DFT results

compound, symmetry, system, expt., theory, remark, result
CdScAsSe, R3m, -, -, DFT (r2SCAN), -, low-frequency dielectric constant 11.3
tetragonal InTi₂HfC, "P4/mmm, no. 123", -, -, r2SCAN+SOC, -, density of states N(E) averaged over approximately EF ± 0.4 eV 0.695 states/eV per atom
Tl2SrPbBr6, R3, -, -, DFT (r2SCAN), -, volume 39.0 Å3/atom
Rb2NaTcO4, I-4, -, -, DFT (r2SCAN), -, density ρ 4.040 g/cc; mean NN distance 2.138 Å; unit cell dimension a 6.242 Å; length of lattice vector c 7.507 Å; average distance from the Na site to its 4 nearest neighbors 2.292 Å
monoclinic Al₆Cu₃ScHf₂, "C2/m, no. 12", -, -, WC, doubtful: it includes the strain energy of another functional's geometry, formation energy per atom -0.38 eV/atom
Zr3PtRh2Zn3, P-62m, -, -, DFT (PBEsol), -, density of states N(E) averaged over approximately EF ± 0.2 eV 0.700 states/eV per atom; VRH shear modulus G 47.21 GPa; VRH-averaged elastic modulus E 128.9 GPa; stiffness matrix element C11 227.4 GPa; stiffness matrix element C12 135.7 GPa; stiffness matrix element C13 137.9 GPa
hexagonal RbCl (rubidium chloride), "P6₃/mmc, no. 194", -, "RbCl (Fm-3m): formation enthalpy = -105.1 kcal/mol, or -2.279 eV/atom (from solid metal and gaseous halogen)", BLYP, -, formation energy per atom -2.18 eV/atom
rhombohedral Sn₄PN₇, "R3, no. 146", -, -, DFT (r2SCAN), -, hole effective mass (harmonic mean over directions) 0.502 m₀; ΔH_mix relative to SnN₂ (Pa-3) and SnP₂ (Pa-3) 127.3 meV atom⁻¹
orthorhombic ordered Cs₀.₂Na₀.₈Cl, "Immm, no. 71", -, -, DFT (PBEsol), -, calculated direct band gap 4.518 eV
rhombohedral W₂HfC₂, "R-3m, no. 166", -, -, LAK, -, calculated band gap 0.00 eV
Hf3ZrN4, P4/mmm, -, -, mBEEF, -, volume 11.4 Å3/atom
hexagonal MnCd₂Se₃, "P6₃mc, no. 186", on the lattice of Cd2MnS3, -, DFT (LDA), -, density of states N(E) averaged over approximately EF ± 0.4 eV 0.255 states/eV per atom; spin polarisation in the vicinity of the Fermi level -60.74 %; highest spin moment of any atom 4.086 Bohr magnetons
ZnIn2SeS3, Cm, -, -, DFT (PBEsol), -, hole effective mass (harmonic mean over directions) 0.352 m₀; VRH shear modulus G 20.03 GPa; VRH-averaged elastic modulus E 50.82 GPa; Poisson's ratio from the Hill-averaged bulk and shear moduli 0.269; isotropic aggregate VP 3.717 km s⁻¹
rhombohedral ordered Mg₀.₆Hg₀.₄Se, "R3m, no. 160", -, -, DFT (PBEsol), -, hole effective mass (harmonic mean over directions) 0.147 m₀
rhombohedral Mg₄KSb₃, "R-3m, no. 166", -, -, hybrid DFT (HSE06), -, calculated direct band gap 1.372 eV
orthorhombic Ta₂S₅, "Cmmm, no. 65", -, -, DFT (PBEsol), -, bulk modulus B 81 GPa
CuGaS2, R-3m, -, "CuGaS2 (chalcopyrite, I-42d): band gap = 2.43 eV", DFT (PBEsol), -, calculated band gap 0.45 eV
tetragonal ZnCuAgSiSe₄, "I-4, no. 82", -, -, DFT (LDA), -, volume 21.7 Å3/atom
tetragonal PtNb₂V, "P4₂/mmc, no. 131", -, -, DFT (r2SCAN), -, magnetic moment per atom 0.22 μ_B/atom
CdTiRuIr, Imm2, -, -, DFT (PBEsol), -, density of states N(E) averaged over approximately EF ± 0.4 eV 0.895 states/eV per atom; largest normal-mode wavenumber at the simulation cell's Brillouin-zone center 228.7 1/cm
rhombohedral GdKTe₂, "R-3m, no. 166", -, -, r2SCAN0, -, magnetic moment per atom 1.75 μ_B/atom
monoclinic Si₂Ge₃C, "Cm, no. 8", -, -, DFT (LDA), doubtful: it includes the strain energy of another functional's geometry, formation energy per atom 0.22 eV/atom
orthorhombic PbBiZr₂La₂, "Imma, no. 74", -, -, hybrid DFT (HSE06), -, density of states N(E) averaged over approximately EF ± 0.4 eV 0.793 states/eV per atom; ΔH_mix relative to LaZrBi (P4/nmm) and LaZrPb (P4/nmm) -5.267 meV atom⁻¹
YCo2P2, I4/mmm, -2.4% biaxial strain in the (100) plane, -, DFT (PBEsol), without LO-TO splitting, highest phonon wavenumber at q = 0 (without LO–TO splitting) 445 1/cm